Simulation summary

With PBEsol, we obtain for the (100) surface of Au4NI (space group I-4m2, #119) (thickness t = 3.6 Å) a surface energy of 0.6 J/m².
Calculations on Cd2SnO4 (space group Pbam, #55) with GLLB-SC yield a calculated band gap of 2.0 eV.
With PBEsol, we obtain for Ru15Au (space group Fmm2, #42) a density of states within about 0.4 eV of the Fermi level of 0.890 states/eV per atom.
With PBE, we obtain for ordered Mg0.5Zn0.5Sn0.5Si0.5O3 (space group R3, #146) a formation energy of -2.1 eV per atom.
Calculations on an ultrathin sheet of ordered GaTe0.5Se0.5 (space group P-3m1, #164) (1-layer slab) with PBE+D3(BJ) (remark: doubtful) yield an electron affinity of 3.8 eV.
With SevenNet-l3i5 (machine-learned potential), we obtain for the neutral O vacancy (site 2 of 2) in Ca6O4SeS (space group P-3m1, #164) (36-atom supercell, elemental reference states) a formation energy of 7.0 eV.
Calculations on substitutional N on the O site (site 3 of 6) in MgZn2O3 (space group P3m1, #156) (16.7% N-doped) with PBE yield a calculated widest gap near the Fermi level of 0.285 eV and a calculated gap between filled and empty levels of 0.000 eV. Experimentally, MgZn2O3 (alloy, P63mc) has a band gap of 3.99 eV (film, optical transmission).
Calculations on the (010) surface of ordered Zr0.5Ti0.5S2 (space group P21/m, #11) (thickness t = 5.5 Å) with HSE06 yield a calculated smallest direct gap of 1.341 eV.